DFT-HSE06 predicts that ZrYP2 (R-3m, rhombohedral) has a density of states within about 0.4 eV of the Fermi energy of 0.311 states/eV per atom.

DFT-r2SCAN predicts that ZnAg4Mg5 (P4/mmm, tetragonal) (remark: doubtful) has a density of states within about 0.4 eV of the Fermi energy of 0.256 states/eV per atom.

BLYP gives inverse trirutile V2WO6 a density of states within about 0.4 eV of the Fermi energy of 0.494 states/eV per atom, a spin polarisation in the vicinity of the Fermi level of 82.97 % and a maximum atom-resolved spin moment of 1.695 Bohr magnetons. Experimentally, it has an ordered moment of 0.9 μB (for V, neutron powder diffraction).

DFT-r2SCAN predicts that the point defect V_{Ca}^{0} (next to 1 Ca, 3 La and 12 Zn) in Zn8LaCa3 (P3, trigonal) (calculated in a cell of 36 atoms) has a density of states within about 0.4 eV of the Fermi energy of 0.466 states/eV per atom.

DFT (LDA) gives the point defect Li_{i}^{0} in PtPbNi2O6 (R3, rhombohedral) (calculated in a cell of 40 atoms) a density of states within about 0.4 eV of the Fermi energy of 0.475 states/eV per atom, a spin polarisation in the vicinity of the Fermi level of -16.82 %, a net spin magnetisation per cell of 0.293 Bohr magnetons and a maximum atom-resolved spin moment of 1.102 Bohr magnetons.

DFT-r2SCAN gives the point defect Cu_{Ga} in GaAu4La2Ge3 (P-4m2, tetragonal) (1 in every 4 substituted) a density of states within about 0.4 eV of the Fermi energy of 0.354 states/eV per atom.

DFT-PBEsol gives the point defect Sc_{Al}^{0} in Al2Pt3Sc (P63/mmc, hexagonal) (calculated in a cell of 48 atoms) a density of states within about 0.4 eV of the Fermi energy of 0.295 states/eV per atom.

WC predicts that layered perovskite VSr2O4 has a density of states within about 0.4 eV of the Fermi energy of 0.285 states/eV per atom, a spin polarisation in the vicinity of the Fermi level of 77.19 % and a maximum atom-resolved spin moment of 0.782 Bohr magnetons.

DFT (LDA) gives the point defect I_{Te} in V3Te (Pm-3n, cubic) (1 in every 8 substituted) a density of states within about 0.4 eV of the Fermi energy of 0.685 states/eV per atom.

HSE12 gives RuLa3 (Pnma, orthorhombic) a density of states within about 0.4 eV of the Fermi energy of 0.735 states/eV per atom.

MS1 gives the point defect Co_{V} in rutile VO2 (P42/mnm, tetragonal) (25% Co-doped) a density of states within about 0.4 eV of the Fermi energy of 0.292 states/eV per atom, a spin polarisation in the vicinity of the Fermi level of 87.96 %, a net spin magnetisation per cell of 1.998 Bohr magnetons and a maximum atom-resolved spin moment of 0.786 Bohr magnetons.

DFT-PBEsol gives BiSc2O2 (I4/mmm, tetragonal) a density of states within about 0.4 eV of the Fermi energy of 0.132 states/eV per atom, a Hill-averaged shear modulus G_H of 38.92 GPa, an E_VRH of 101.2 GPa, a C11 of 170.1 GPa, a C12 of 87.15 GPa and a C13 of 34.63 GPa.